According to DFT-PBE, TiIn [#123] has a formation energy of -0.16 eV/atom.
According to DFT-r2SCAN, L10 CoPt [P4/mmm] has a largest atomic moment of 2.20 μB, a magnetisation of 1.07 T, a size of the spin polarisation at Fermi level of 58 % and a lead of parallel spins over the best other order of 24 meV per magnetic atom. Experimentally, it has an ordered moment of 1.7 μB (for Co, on a powder) and a net moment of 1.2 μB/atom.
According to r2SCAN+rVV10, harmonic, Cs2LiYI6 [#225] has a lowest phonon among the waves that double the cell (negative if imaginary) by r2SCAN of -13 cm⁻¹, a highest phonon at Γ without the LO shift by r2SCAN of 203 cm⁻¹, a highest phonon by r2SCAN with dispersion forces of 224 cm⁻¹, a frequency of the most imaginary phonon by r2SCAN with dispersion forces (negative, or 0 if there is none) of -15 cm⁻¹, a frequency of the lowest optical phonon at the zone's centre by r2SCAN with dispersion forces (negative if imaginary) of -15 cm⁻¹ and a frequency of the octahedra's tilt by r2SCAN with dispersion forces (negative if imaginary) of -14.9 cm⁻¹.
At the DFT-r2SCAN level, wulfenite (lead(II) molybdate) shows a net magnetic moment of 0.00 μB/atom.
At the r2SCAN+rVV10 level, K2NiF6 [Fm-3m] (remark: without LO-TO splitting) shows a highest zone-center phonon frequency of 659 cm-1. Experiment gives K2NiF6 (Fm-3m) a highest zone-centre phonon of 658 cm⁻¹ (nu3 Ni-F stretch).
According to G0W0@r2SCAN (with r2SCAN's spin-orbit coupling added), KLiTe [#194] has a theoretical least direct gap by G0W0 with spin-orbit coupling of 4.05 eV and a theoretical excess of the least direct gap over the band gap by G0W0 with spin-orbit coupling of 0.00 eV.
According to r2SCAN+rVV10, NaSbSe2 [#166] has a volume of 25.4 Å³/atom.
According to r2SCAN+rVV10, KSbSe2 [#15] has a formation energy of -0.81 eV/atom.
According to DFT-r2SCAN, Li2SnF6 (lithium hexafluorostannate) [#162] has an electronic permittivity of 2.17, a lowest optical vibration at Γ of 175 cm⁻¹ and a highest vibration at Γ, with the longitudinal shift of 630 cm⁻¹.
At the DFT-r2SCAN level, LuPt2Si(301) [#62] shows a surface energy of 1.65 J/m2.
According to r2SCAN+rVV10, NaSbS2 (sodium antimony disulfide) [#166] has a volume of 22.5 Å³/atom. As measured, NaSbS2 (P-1) has a volume of 23.95 Å³/atom (diffraction).
At the r2SCAN, harmonic level, Li3LaAs2 [#164] shows a ratio of the lowest phonon gap's upper edge to its lower (1 if there is no gap) by r2SCAN of 1.16, a top of the phonon spectrum by r2SCAN of 430 cm⁻¹ and a lowest optical phonon at Γ (negative if imaginary) by r2SCAN of 106 cm⁻¹.
At the DFT-r2SCAN level, tetragonal diplatinum silicide shows a formation energy of -0.77 eV/atom. Experiment gives it a formation enthalpy of -190 kJ/mol (298.15 K, calorimetry).
At the r2SCAN+rVV10 level, Cs2SnF6 [P-3m1] shows a net magnetic moment of 0.00 μB/atom.
According to r2SCAN+rVV10, Zn3BeTe4 [#215] has a lowest optical vibration at Γ of 58 cm⁻¹, a highest vibration at Γ, with the longitudinal shift of 431 cm⁻¹ and a polar coupling factor 1/ε∞ − 1/ε0 of 0.0304.
According to r2SCAN+rVV10, Ca2BiI [R-3m] has a density of 4.92 g/cm³, an energy above competing phases of 25 meV/atom and a cohesive energy of 3.46 eV/atom.